Calculated properties

- tetragonal CdZnTe<sub>2</sub> (P-4m2, #115): PET-MAD-S 1.6 (machine-learned potential) mean atomic volume 32 Å³/atom
- face-centered cubic titanium, neutral H interstitial (H<sub>i</sub>), supercell size: 27 atoms: PBEsol density of states within about 0.4 eV of the Fermi energy 1.569 states/eV per atom
- monoclinic VNbO<sub>5</sub> (Cm, #8), (010) slab, 3.7 Å thick film: PBEsol ionization potential (IP) 6.8 eV
- EuPb3Te4 (Pm-3m), Sb substituting for Te (next to 6 Pb), 12.5% Sb: PBE lattice parameter along the a axis 6.552 Å, mean dopant–neighbour distance over the 6 closest atoms 3.219 Å, lattice volume change on a per-atom basis -1.008 %
- orthorhombic Cd<sub>2</sub>Mg<sub>2</sub>Se<sub>3</sub>Te (Pmm2, #25), neutral O interstitial (O<sub>i</sub>), 32-atom supercell, elemental reference states: revPBE+D3(BJ) (remark: doubtful: it includes the strain energy of another functional's geometry) E<sub>f</sub> -1.1 eV
- chalcopyrite AgGaSe2 (I-42d), (110) surface, 4.2 Å film: LDA ionization potential (IP) 6.1 eV
- tetragonal InSc<sub>2</sub>Y<sub>2</sub>N<sub>5</sub> (I4mm, #107), (110) slab, 9.4 Å thick film: PBEsol conduction band minimum below the vacuum level 2.6 eV
- Li2CuSb (F-43m), neutral H interstitial, 32-atom cell: PBEsol largest host-atom relaxation distance 0.434 Å
- W<sub>4</sub>Te<sub>5</sub>Se<sub>3</sub>, free-standing 2D crystal: HSE06@PBE (remark: doubtful) conduction band minimum below the vacuum level 3.0 eV
- bcc elemental iron, (111) slab, 11.3 Å thick film: PBEsol work function Φ 4.0 eV [experiment: work function 4.81 eV ((111) face)]
- pyrite-type gold diantimonide, Pd incorporated on the Au sublattice (PdAu), 1 out of 8: r2SCAN lattice parameter along the a axis 6.702 Å, mean dopant–neighbour distance over the 6 closest atoms 2.716 Å, lattice volume change on a per-atom basis -1.230 %
- zinc-blende tin monocarbide: PET-OMAD-S (machine-learned potential) frequency of the highest optical mode at Γ in the computed cell 625.8 cm^-1
- Ti2NbCN2 (Imm2), (010) surface, 6.4 Å film: PBEsol (remark: doubtful) density of states within about 0.2 eV of the Fermi energy 0.370 states/eV per atom
- tetragonal AuHf<sub>2</sub> (I4/mmm, #139), neutral H interstitial (H<sub>i</sub>), -0.75% biaxial strain in the (001) plane, 27-atom supercell: PBEsol largest host-atom relaxation distance 0.073 Å
- FeNiTlS2 (I-4m2): LDA (remark: not the ground state) net magnetization 0.4 μB per atom
- α-tungsten diphosphide, Se incorporated on the P sublattice (SeP) (8-fold site), 1 out of 24: r2SCAN lattice parameter along the a axis 8.505 Å, b lattice parameter 3.208 Å, lattice parameter c 7.490 Å, mean dopant–neighbour distance over the 8 closest atoms 2.702 Å, lattice volume change on a per-atom basis 0.950 %